Experimentally, Bi (R-3m) has a work function of 4.4 eV (average over several experimental determinations).
Q: What does optB88-vdW give for a rhombohedral Bi(11-20) slab (space group R-3m) (film 13.7 angstroms in thickness)?
A: The work function Φ is 4.1 eV.

Q: What does PET-MAD-S 1.6 (machine-learned potential) give for a neutral hafnium-on-silver antisite defect in tetragonal intermetallic HfAgGa₂ (space group P4/mmm) (32-atom supercell, elemental reference states)?
A: The energy of formation is 0.0 eV.

Q: What does PBE give for bismuth replacing molybdenum in trigonal CrMoCN (space group P3m1) (substituted fraction x = 1/9) (remark: doubtful)?
A: The relative change in mean atomic volume is 4.428 %.

Q: What does PBEsol give for a tetragonal intermetallic TiWRuCu(110) slab (space group P4mm) (film 8.8 angstroms in thickness)?
A: The density of states within about 0.2 eV of the Fermi energy is 0.870 states/eV per atom.

Task: estimate the LDA result for tetragonal intermetallic Mn₂AgAl (space group P4/mmm) (remark: not the ground state).
Answer: elastic stiffness coefficient c13 112.9 GPa, elastic stiffness coefficient c33 190.1 GPa, elastic stiffness coefficient c44 107.0 GPa and maximum local spin moment 2.504 μ_B

Q: What does LDA give for a free-standing 2D crystal of orthorhombic CrSBr (space group Pmmn) (1L nanosheet)?
A: The total magnetic moment per atom is 1.0 μ_B/atom.

Task: estimate the TPSS result for a monoclinic HfO₂(001) slab (space group P2₁/c) (film 10.3 angstroms in thickness).
Answer: ionization energy 7.1 eV

Task: estimate the r2SCAN result for a rhombohedral intermetallic Mn₃Fe₄(0001) slab (space group R-3m) (film 11.2 angstroms in thickness).
Answer: density of states within about 0.2 eV of the Fermi energy 0.871 states/eV per atom, spin polarization P close to the Fermi level 11.96 % and maximum local spin moment 3.092 μ_B

Q: What does PBE give for the (11-20) facet of rhombohedral magnesium cadmium sulfide (Mg₄CdS₅) (space group R3m) (film 6.1 angstroms in thickness)?
A: The surface energy is 0.5 J/m².

Task: estimate the PET-OMat-S (machine-learned potential) result for CoMoGe2 (space group P21).
Answer: frequency of the lowest Γ-point optical mode (negative values denote imaginary frequencies) 98.93 cm⁻¹

Task: estimate the LDA result for bromine replacing tellurium (next to 6 Ge) in trigonal Sc₂Ge₂Te₅ (space group P-3m1) (substituted fraction x = 1/20) (remark: doubtful).
Answer: total spin magnetic moment of the cell 0.000 μ_B and maximum local spin moment 0.000 μ_B

Experiment gives the (110) surface of TiO2 (P42/mnm) an ionisation energy of 8 eV ((110) face).
Task: estimate the PBEsol+U result for the (110) facet of rutile (TiO₂) (film 9.7 angstroms in thickness).
Answer: ionization energy 7.2 eV